Simulation summary

HfPdSb (space group #62) by r2SCAN -> volume 19.3 Å³ per atom
ReTaTi2 (space group #139) by BEEF-vdW -> volume 16.4 Å³ per atom
BaAl2Si2O8 (space group P-3c1) by PBEsol -> volume 14.6 Å³ per atom [measured: BaAl2Si2O8 (P21/c): volume = 14.35 Å³/atom (diffraction)]
SrHgSn2O6 (space group R32) by r2SCAN -> volume 12.9 Å³ per atom
Br4ClCs (space group #11) by r²SCAN+rVV10 -> volume 35.8 Å³ per atom
Li3Sb (trilithium antimonide) (space group #225) by r2SCAN -> volume 17.5 Å³ per atom [measured: volume = 17.64 Å³/atom (diffraction)]
AlCaH6Li (space group #149) by r2SCAN -> volume 10.3 Å³ per atom
BaSi2Zn2 (space group #139) by r2SCAN -> volume 20.4 Å³ per atom
Hg3K (space group #221) by r2SCAN -> volume 29.8 Å³ per atom
Cs2WO4 (caesium tungstate) (space group #164) by r2SCAN -> volume 24.0 Å³ per atom
half-Heusler GeIrNb by r2SCAN -> volume 17.9 Å³ per atom [measured: GeIrNb (Pnma): volume = 15.52 Å³/atom (diffraction)]
Cl6Eu2Sn (space group #189) by r²SCAN+rVV10 -> volume 24.1 Å³ per atom